| crystal | space group | system | experimental value | method | remark | result |
|---|---|---|---|---|---|---|
| C2N3Zr5 | I4/mmm | - | - | r²SCAN | - | ΔHf -1.6 eV/atom |
| Au5Ag4Zn4 | I4/m | - | - | PBEsol | - | minimum optical phonon frequency ω_min at the Γ point (imaginary modes negative) 42.88 cm⁻¹ |
| (10-10) PdPtSb2 surface | P-3m1 | d_slab = 3.6 Å | - | LDA | - | work function 5.3 eV |
| Al3La6Ni4RuSn | P-6m2 | - | - | r²SCAN | - | lattice constant a 9.596 Å; unit-cell parameter c 4.269 Å |
| BaSrSe2O6 | R-3 | neutral H interstitial, 30-atom cell | - | r²SCAN | doubtful | calculated maximum bandgap in the neighbourhood of the Fermi energy 2.090 eV |
| NaO2Br | P21/c | neutral Br vacancy, 32-atom cell | - | DD-r²SCANH | doubtful | calculated maximum bandgap in the neighbourhood of the Fermi energy 1.646 eV; net magnetic moment of the simulation cell (spin only) 0.000 μB; maximum site-projected spin moment 0.000 μB |
| Se5TaTe3W3 | P3m1 | P(Se) center (site 1 of 5), sublattice concentration 1/15 | - | rVV10 | - | substitution energy E_sub 0.9 eV |
| cubic strontium titanium oxide | Pm-3m | - | volume = 11.85 Å³/atom (diffraction) | MACE-MPA-0+D3(BJ) (machine-learned potential) | - | volume 12 Å^3/atom |